First-principles data

With GGA-PBEsol, we obtain for Ge3C in P6_3mc a B0 of 95 GPa.
With GGA-PBEsol, we obtain for SrVZnF6 in P312 a B0 of 72 GPa.
With GGA-PBEsol, we obtain for BaCa2S3 in Immm a B0 of 48 GPa.
Calculations on LaZn2GaGe in Imm2 with PET-MAD-S 1.6 (machine-learned potential) yield a B0 of 72 GPa.
Calculations on Cd6S5Se in Pmm2 with GGA-PBEsol yield a B0 of 60 GPa.
With HSEsol, we obtain for MgZrRuRh in F-43m a B0 of 177 GPa.
With GGA-PBEsol, we obtain for Mo2B in P-31m a B0 of 271 GPa. Measurements on Mo2B (I4/mcm) find a bulk modulus of 310 GPa (powder, XRD in a diamond anvil cell to 40 GPa).
Calculations on TiPtS2Se2 in P-3m1 with DFT-LDA yield a B0 of 62 GPa.
Calculations on fcc Au with PET-OMAD-S (machine-learned potential) yield a B0 of 161 GPa. Experiment gives Au (Fm-3m) a bulk modulus of 167 GPa (fcc, 298 K).
Calculations on Mg2AgSb in Fm-3m with GGA-PBEsol yield a B0 of 57 GPa.
With PET-OMat-S (machine-learned potential), we obtain for RbIrS2 in R3m a B0 of 67 GPa.
Calculations on Ca3Ag2Al in P4/mmm with MACE-MPA-0 (machine-learned potential) yield a B0 of 34 GPa.
Calculations on ordered Mg0.2Zn0.8S0.6Se0.4 in R3m with GGA-PBEsol yield a B0 of 67 GPa.
With GAM, we obtain for SrCa2NSb in P4/mmm a B0 of 46 GPa.
With SevenNet-0 (machine-learned potential), we obtain for BaCuIn3 in Pm-3m a B0 of 39 GPa.
Calculations on AgGeP in R3m with GGA-PBEsol yield a B0 of 65 GPa.